Simulation summary

| formula | space group | system | experiment | theory | remark | result |
|---|---|---|---|---|---|---|
| rock-salt molybdenum monocarbide | - | - | - | r2SCAN | - | mean atomic volume 10.4 Å3/atom |
| Co16CuSi15 | Fm-3m, no. 225 | - | - | r2SCAN | - | magnetic moment per atom 0.42 μB per atom |
| Ca3InSn3 | Imm2 | - | - | r2SCAN+rVV10 | - | mean atomic volume 29.9 Å3/atom |
| Ge5Te6(0 0 1) slab | C2, no. 5 | - | - | r2SCAN | - | surface energy γ 0.11 J m⁻² |
| ThCr2Ge2C(0 0 1) slab | P4/mmm, no. 123 | - | - | r2SCAN+rVV10 | - | work function φ 2.73 eV |
| wurtzite-stannite Cu2HgSiS4(0 1 0) slab | - | - | - | the study of adsorption in HSE06+D4 (starting from r2SCAN's structures) | at this coverage | hydrogen adsorption energy E_ads at the HSE06-D4 level 1.17 eV |
| InAl3As4(3 1 0) slab | P-43m, no. 215 | - | - | r2SCAN+rVV10 | - | surface energy γ 1.11 J m⁻² |
| delafossite PdRhO2 | - | - | - | r2SCAN | - | ΔE_f -0.75 eV/atom |
| CrTeCl | Pmmn, no. 59 | - | - | r2SCAN+rVV10 | - | mean atomic volume 24.4 Å3/atom |
| Ca2BiCrO6 | Cmc2_1, no. 36 | - | - | r2SCAN+rVV10 | - | density 5.08 g/cm³; energy relative to the most stable decomposition products -19 meV per atom; cohesive energy per atom 5.26 eV/atom |
| AgCd2AlTe4 | I-42m, no. 121 | substitutional antimony on the tellurium site | - | r2SCAN+rVV10, against HSE06's band edges | - | E_A − E_V 0.69 eV; ionisation energy of the defect's deepest level with respect to the closer band edge 0.69 eV |
| Sr2Hf7O16 | R-3, no. 148 | neutral missing oxygen atom | - | r2SCAN | - | net magnetic moment of the vacancy supercell relative to the pristine supercell 0.00 Bohr magnetons |
| Mo3Mn3B8 | Pmm2 | - | - | r2SCAN | - | density 7.00 g/cm³; energy relative to the most stable decomposition products 98 meV per atom; cohesive energy per atom 5.81 eV/atom; density of states at the Fermi energy 0.39 per eV per atom |
| Pt7Sb3 | I4/mmm, no. 139 | face: (0 0 1) | - | r2SCAN | - | surface energy γ of the (001) face with its energetically favored termination 0.14 J m⁻²; (001) work function for the energetically most favorable termination 4.30 eV |
| ilmenite-type zinc metastannate | R-3, no. 148 | - | - | r2SCAN+rVV10 | - | mean atomic volume 11.3 Å3/atom |
| MgCo6Ge6 | P6/mmm | (10-10) surface, no spin | - | r2SCAN | - | surface energy γ 1.65 J m⁻² |
| Ca2RuO4 (dicalcium ruthenate) | P2_1/c, no. 14 | - | Ca2RuO4 (Pbca): ordered moment = 1.3 μB (for Ru, by neutron diffraction, on a powder) | r2SCAN | - | site magnetic moment (max.) 1.12 Bohr magnetons; saturation magnetisation μ_0M_s 0.27 T; magnitude of the spin polarisation of the Fermi-level density of states 100 %; energy gain of the FM state over the most stable alternative spin configuration 6 meV per magnetic atom |
| Tl2SnSe5(1 0 0) slab | I4/mcm, no. 140 | - | - | r2SCAN+rVV10 | - | surface energy γ 0.31 J m⁻² |
| Ga4SbAs3 | P-43m | start: r²SCAN | GaAs0.75Sb0.25 (alloy, F-43m): band gap = 1.08 eV (film, 300 K, photoemission) | G0W0@r2SCAN | - | minimum over k of E_c(k) − E_v(k) in r2SCAN-based G0W0 0.90 eV; r2SCAN-based G0W0 direct–fundamental gap difference 0.00 eV |
| Gd3Ni6Ga2 | Im-3m | (310) surface | - | r2SCAN | - | surface energy γ 1.56 J m⁻² |
| CdC2O2N2H6I2 | P-1, no. 2 | substitutional bromine on the oxygen site | - | the study of a defect in HSE06 (with r2SCAN+rVV10's lattice and size correction) | - | HSE06 donor charge transition level below the conduction band minimum 2.30 eV; HSE06 acceptor ionisation energy of the defect, measured from the top of the valence band 1.75 eV; deepest defect transition level measured from the nearer of the VBM and CBM (HSE06) 1.75 eV |
| GdB3O6 (gadolinium metaborate) | C2/c, no. 15 | - | - | PBEsol, at the ground state's structure | - | Ce(III) 5d level depth below E_C (est.) 0.65 eV |
| Zr4CN(1 0 0) slab | I4_1md, no. 109 | - | - | r2SCAN | - | surface energy γ 2.14 J m⁻² |
| Sb2O5 (antimony pentoxide) | C2/c, no. 15 | (1 1 -1)-oriented surface | - | r2SCAN | - | surface energy γ 1.26 J m⁻² |
| Li5FePd6(0 0 1) slab | Immm, no. 71 | - | - | RPA, on RPBE's structures | - | ΔE_H* (RPA) -0.47 eV |
| AgHg2BS4 | Pmn2_1, no. 31 | - | - | r2SCAN+rVV10 | - | bulk modulus B_0 71 GPa |
| CrSn(PO4)2 | P21/m | - | - | r2SCAN+U | - | theoretical energy gap 0.62 eV |
| SmCuAl3 | I4mm | (110) surface | - | r2SCAN | - | surface energy γ 1.52 J m⁻² |
| CsCl-type LuCd | Pm-3m | - | - | RPA on RPBE's orbitals, for r2SCAN's lowest face | - | surface formation energy calculated within the random-phase approximation (RPA) 1.20 J m⁻² |
| ZnGaAsS | R3m, no. 160 | - | - | HSE06 with spin-orbit coupling where it matters, at 300 K | - | HSE06 hole DOS mass 0.39 m_0 |
| KCuZrSe3 | Cmcm, no. 63 | - | band gap = 0.9 eV (powder, diffuse reflectance) | HSE06 | - | theoretical minimum direct energy gap 1.01 eV; theoretical E_g (with SOC) 0.96 eV |
| Nb5Bi | C2/m, no. 12 | elements: metals | - | r2SCAN | - | energy cost of the most favourable interchange of two atoms of different species -0.39 eV |